Formula; Symmetry; System; Functional; Remark; Result; experiment
NaScMn2O6; I-42m; -; PBE; not the ground state; maximum site-projected spin moment 2.626 μB; -
C₄Hf₃Ti₃; P3m1, No. 156; pressurized to 12 GPa; PBEsol; -; near-Fermi-level density of states (DOS, window half-width ≈ 0.2 eV) 0.392 states/eV per atom; -
Al₄GaSb₅; Imm2, No. 44; ε_biax = +1.5% in the (100) plane; PBEsol; doubtful; static dielectric constant ε_0 14.9; -
Ag₂NbO₆V; Fm3̄m, No. 225; using the Na₂VNbO₆ cell parameters; PBEsol; -; calculated lowest direct band-gap energy E_dir 0.353 eV; -
BaO₆PbSnTi; P4/nmm, No. 129; -; PBEsol; -; calculated band gap 2.76 eV; -
Co₃Ge₂SiTi₃; P6̄, No. 174; pressurized to 4 GPa; PET-OMAD-S (machine-learned potential); -; mean atomic volume 12.7 Å³/atom; -
Pt₃Si₂Zn₃; Pmmm, No. 47; pressurized to 8 GPa; PBEsol; -; mean atomic volume 13.4 Å³/atom; -
InN₆Sc₅; C2/m, No. 12; ε_biax = +1% in the (100) plane; PET-OMat-S (machine-learned potential); -; "energy difference ΔE with respect to the unstrained lattice 2.958 meV/atom; average in-plane normal stress (+ tensile, − compressive) 4.005 GPa"; -
Ge₂Pt; Pnnm, No. 58; ε_biax = -1% in the (001) plane; PBEsol; -; mean atomic volume 17.3 Å³/atom; unstrained Ge2Pt (Pnnm): volume = 17.39 Å³/atom (diffraction)
Cd₂SeTe; R3m, No. 160; ε_biax = -2.4% in the (0001) plane; PBEsol; -; mean atomic volume 30.3 Å³/atom; -
AsClInTl; Fmmm, No. 69; -; PET-OMat-S (machine-learned potential); -; ΔH_f -0.45 eV per atom; -
Fe3Ni2; C2/m; -2.25% uniaxial strain along [001]; r2SCAN; -; mean atomic volume 11.2 Å³/atom; -
InO₆TlV₂; R3̄, No. 148; ordering with R3̄ symmetry, 100% of pairs unlike; PBEsol; doubtful; lattice constant a 5.867 Å; -
Sb₂Se₂Te; -; isolated sheet; PBE; -; electron affinity χ 4.78 eV; -
CsMn₂P₂; I4/mmm, No. 139; -; r2SCAN; -; "near-Fermi-level density of states (DOS, window half-width ≈ 0.2 eV) 0.501 states/eV per atom; spin polarization near E_F -47.69 %; maximum site-projected spin moment 2.173 μB"; ordered moment = 2.94 μB (for Mn, at 3.5 K, by neutron diffraction, on a powder)
BiF₉MnTl₄; Pmc2₁, No. 26; -; r2SCAN; -; maximum site-projected spin moment 4.610 μB; -
N₂SiZr; P4/mmm, No. 123; -; PET-MAD-S 1.6 (machine-learned potential); -; bulk modulus B_0 199 GPa; -
SiGe7; Pmm2; -1% biaxial strain in the (100) plane; GFN1-xTB (tight binding); -; "energy difference ΔE with respect to the unstrained lattice 1.969 meV/atom; average in-plane normal stress (+ tensile, − compressive) -1.299 GPa"; -
O₆SnSr₂Ti; Pmm2, No. 25; -; PBEsol; doubtful; electron effective mass 1.04 m₀; -
CaTiO2S; P4/mmm; -; PBE; doubtful; harmonic average of the effective mass of holes over crystal directions 1.470 m₀; -
Sn5CdO6; P4mm; -; optB88-vdW; -; near-Fermi-level density of states (DOS, window half-width ≈ 0.4 eV) 0.148 states/eV per atom; -
GeSe; -; isolated sheet, in-plane ε_xx = ε_yy = -0.8%; PW91; -; calculated band gap 1.03 eV; -
Ba2CaZr3O9; Cmmm; -; PBEsol; -; electron effective mass 0.50 m₀; -
body-centered cubic Mo; -; -; r2SCAN; -; bulk modulus B_0 275 GPa; bulk modulus = 261 GPa (bcc)